DFT results

GW (G₀W₀@PBEsol) predicts that B2 VRu (space group Pm-3m) has a calculated band gap of 0.00 eV. In the lab, it shows a band gap of 0 eV (CsCl type, a metal, no gap).
HSE06 predicts that Na2CdTiO4 (space group I-4) has a calculated band gap of 4.38 eV.
HSE06 predicts that beta-cristobalite-type GeO2 (space group I-42d) (-1.2% uniaxial strain along [001]) has a volume of 16.5 Å³/atom. Experiment gives unstrained GeO2 (P42/mnm) a volume of 9.26 Å³/atom (diffraction).
HSE06 predicts that CdSnPAs (space group I2₁2₁2₁) has a calculated band gap of 0.69 eV.
r²SCAN predicts that CoGa2Se4 (space group I-42m) (+1.5% biaxial strain in the (001) plane) has a highest zone-centre vibration of the computed cell of 282.0 cm⁻¹, a largest spin moment on one atom of 2.390 μB, an energy relative to the unstrained cell of 2.602 meV/atom and a mean in-plane stress, positive in tension of 1.144 GPa.
HSE06+D3 predicts that As₂S₂Se (space group R3̄m) has a calculated band gap of 1.26 eV. Experimentally, As2S2Se (amorphous) has an optical gap of 1.79 eV (298 K, glass; edge at 15% transmission, 0.178 cm thick (absorption about 8 cm-1), optical transmission).
HLE16 gives Ag2ZnSiS3Se (space group Cm) a calculated band gap of 2.12 eV.
r²SCAN gives Ti2GeN (space group P63/mmc) a formation energy of -1.30 eV/atom.